{"formula": "NaMnF4", "sg": "P21/c", "case": "+2% biaxial strain in the (001) plane", "xc": "PET-OMat-S (machine-learned potential)", "volume [Å³ per atom]": 14.0, "expt.": "unstrained NaMnF4 (P21/c): volume 12.78 Å³/atom (diffraction)"}
{"formula": "B1 sodium bromide", "case": "+1.2% biaxial strain in the (001) plane", "xc": "r²SCAN+rVV10", "volume [Å³ per atom]": 25.8, "expt.": "unstrained NaBr (Fm-3m): volume 26.65 Å³/atom (305 K, diffraction)"}
{"formula": "Zn2HfSnN4", "sg": "Pc", "case": "-0.75% uniaxial strain along [010]", "xc": "DFT-PBE", "volume [Å³ per atom]": 13.8}
{"formula": "TiGeSi", "sg": "C2/c", "case": "-0.8% biaxial strain in the (001) plane", "xc": "PET-MAD-S 1.6 (machine-learned potential)", "volume [Å³ per atom]": 14.6}
{"formula": "HfTiGe2", "sg": "Pmma", "case": "+0.75% biaxial strain in the (001) plane", "xc": "DFT-PBE", "volume [Å³ per atom]": 17.8}
{"formula": "AgIn", "sg": "P3m1", "case": "+1.6% biaxial strain in the (0001) plane", "xc": "MACE-MPA-0 (machine-learned potential)", "volume [Å³ per atom]": 21.9}
{"formula": "WMoS4", "sg": "P-6m2", "case": "+2% uniaxial strain along [11-20]", "xc": "PBE+D3(BJ)", "volume [Å³ per atom]": 17.6}
{"formula": "fcc cobalt metal", "case": "-0.5% biaxial strain in the (110) plane", "xc": "DFT-PBE", "volume [Å³ per atom]": 10.8, "expt.": "unstrained Co (Fm-3m): volume 11.17 Å³/atom (diffraction)"}
{"formula": "Sn5Si3", "sg": "P3m1", "xc": "GFN1-xTB (tight binding)", "volume [Å³ per atom]": 29.1}
{"formula": "MgZn3O4", "sg": "Amm2", "case": "+2% uniaxial strain along [100]", "xc": "DFT-PBEsol", "volume [Å³ per atom]": 12.4}
{"formula": "MnFe2Ni3", "sg": "Pmma", "xc": "MEAM (force field)", "volume [Å³ per atom]": 11.6}
{"formula": "CdZnO2", "sg": "P3m1", "xc": "PBE+D3", "volume [Å³ per atom]": 14.4}
{"formula": "PbSi5N8", "sg": "F-43m", "xc": "PBE+rVV10L", "volume [Å³ per atom]": 9.5}
{"formula": "antiperovskite Ca3SnO", "sg": "Pm-3m", "xc": "DFT (LDA)", "volume [Å³ per atom]": 21.2, "expt.": "volume 22.59 Å³/atom (diffraction)"}
{"formula": "L10 VIr", "sg": "P4/mmm", "case": "-0.75% biaxial strain in the (001) plane", "xc": "PET-OMat-S (machine-learned potential)", "volume [Å³ per atom]": 13.8, "expt.": "unstrained VIr (P4/mmm): volume 13.79 Å³/atom (diffraction)"}
{"formula": "MoP (molybdenum monophosphide)", "sg": "P63/mmc", "xc": "DFT (LDA)", "volume [Å³ per atom]": 14.0, "expt.": "MoP (P-6m2): volume 14.35 Å³/atom (diffraction)"}